Formula  Space group  Case  Theory  Remark  Result  experiment
Co$_{2}$MgO$_{3}$  P3m1, no. 156  -  rigid-ion Morse (force field)  -  lowest optical-branch frequency at the BZ center (negative for an imaginary mode) 59.58 1/cm  -
ZnSmSi  P4/nmm, no. 129  -4.5% strain applied along the [100] axis  SevenNet-0 (machine-learned potential)  -  E$_{strained}$ − E$_{unstrained}$ 6.827 meV/atom; uniaxial stress (tension positive) -2.387 GPa  -
zinc-blende GaP  F-43m  +2.4% biaxial strain in the (001) plane, other dimensions held  GGA-PBE  doubtful  direction-averaged optical dielectric constant 11.24; orientationally averaged refractive index in the long-wavelength limit 3.353  unstrained GaP (F-43m): refractive index = 3.45 (at 560 nm); unstrained GaP (cubic, F-43m): electronic permittivity = 9.11
ordered ScIn$_{0.5}$Ga$_{0.5}$O$_{3}$  P1, no. 1  P1 chemical order, 57% hetero-pairs  GGA-PBEsol  -  electron effective mass 0.39 m_0  -
ordered Ru$_{2}$Ge$_{0.5}$Si$_{0.5}$  P$\bar{6}$m2, no. 187  -  SevenNet-0 (machine-learned potential)  -  formation energy -0.21 eV/atom  -
Mo$_{2}$WTaSe$_{8}$  Cm, no. 8  -  GFN1-xTB (tight binding)  -  volume 19.1 Å³/atom  -
2H-ZnS  -  -  Stillinger-Weber (force field)  -  c$_{44}$ 20.44 GPa  C44 = 28 GPa (single crystal, ultrasonic)
ordered Hf$_{0.5}$Ti$_{0.5}$O$_{2}$  I$\bar{4}$m2, no. 119  -1.6% (001) biaxial strain  GGA-PBE  -  calculated minimum direct band gap 2.648 eV  -
ordered SnBr$_{0.5}$I$_{1.5}$  P3m1, no. 156  -  SevenNet-l3i5+D3(BJ) (machine-learned potential)  -  formation energy -0.86 eV/atom  -
VTiS$_{2}$Te$_{2}$  P3m1, no. 156  lattice parameters set to MoVS$_{2}$Te$_{2}$ values  PBE+D3(BJ)  -  net magnetization 0.07 Bohr magnetons per atom  -
CaCl$_{2}$  Fm$\bar{3}$m, no. 225  -  GGA-PBEsol  -  mass per unit volume 2.536 g/cm3; ⟨d$_{NN}$⟩ 2.868 Å; lattice constant a 6.624 Å; average distance from the Cl site to its 4 nearest neighbors 2.868 Å  CaCl2 (hydrophilite, Pnnm): density = 2.2 g/cm³ (X-ray)
ordered Ga$_{0.75}$In$_{0.25}$N  Amm2, no. 38  -  GGA-PBE  doubtful: it includes the strain energy of another functional's geometry  formation energy -0.28 eV/atom  -
ordered RuGe$_{0.75}$Si$_{0.25}$  R3, no. 146  +1% (0001) biaxial strain  r²SCAN  -  lattice constant a 6.917 Å; unit-cell parameter c 8.232 Å; mass per unit volume 9.497 g/cm3; ⟨d$_{NN}$⟩ 2.424 Å; shortest Ru–neighbor distance in the first coordination shell 2.393 Å; longest Ru–neighbour distance in the first coordination sphere 3.008 Å  -
SnTiCa$_{2}$O$_{6}$  Pmm2, no. 25  -  GGA-PBE  -  mass per unit volume 4.382 g/cm3; ⟨d$_{NN}$⟩ 2.026 Å; lattice constant a 3.952 Å; cell length b 7.864 Å; unit-cell parameter c 4.180 Å; average distance from the Ca site to its 12 nearest neighbors 2.857 Å  -
Co2P  Fm-3m  -  optB86b-vdW  without LO-TO splitting  maximum zone-center phonon frequency (no LO-TO splitting) 409 1/cm  -
TaMoSe4  P2/m  at 1.5 GPa  vdW-DF-cx  -  D(E) averaged from about 0.2 eV below to about 0.2 eV above E$_{F}$ 0.532 states/eV per atom  -
SiWO$_{5}$  Amm2, no. 38  -  DFT-LDA  -  D(E) averaged from about 0.2 eV below to about 0.2 eV above E$_{F}$ 0.148 states/eV per atom  -
ordered CdSe$_{0.25}$S$_{0.75}$  P$\bar{4}$3m, no. 215  -  r²SCAN  -  static dielectric constant ε$_{0}$ 9.4  -
rock-salt ScSb  Fm$\bar{3}$m, no. 225  -  PET-OMat-S (machine-learned potential)  -  volume 25.6 Å³/atom  volume = 25.14 Å³/atom (diffraction)
Ga$_{2}$AlTl$_{3}$S$_{3}$Se$_{3}$  Cm, no. 8  -  r²SCAN  doubtful: it includes the strain energy of another functional's geometry  formation energy -0.49 eV/atom  -
Al$_{3}$P$_{2}$As  P3m1, no. 156  -  DFT-LDA  -  G$_{H}$ 45.13 GPa; Young's modulus (Voigt–Reuss–Hill average) 115.1 GPa; c$_{11}$ 154.2 GPa; c$_{12}$ 55.39 GPa; c$_{13}$ 45.79 GPa  -
Ag$_{3}$Pd  I4/mmm, no. 139  -1.5% strain applied along the [001] axis  PET-OMat-S (machine-learned potential)  -  volume 17.0 Å³/atom  -
TaSTe  P$\bar{6}$m2, no. 187  -  LAK  doubtful: it includes the strain energy of another functional's geometry  formation energy -0.62 eV/atom  -
Al$_{5}$In$_{2}$N$_{7}$  I$\bar{4}$m2, no. 119  -  PET-OMat-S (machine-learned potential)  -  c$_{44}$ 128.3 GPa; Poisson's ratio ν$_{H}$ in the Hill approximation 0.265; empirically estimated Vickers hardness 14.08 GPa; longitudinal sound velocity v$_{l}$ (polycrystalline) 7.997 km/s; isotropic aggregate V$_{S}$ 4.520 km/s; Θ$_{D}$ (elastic) 653.3 K  -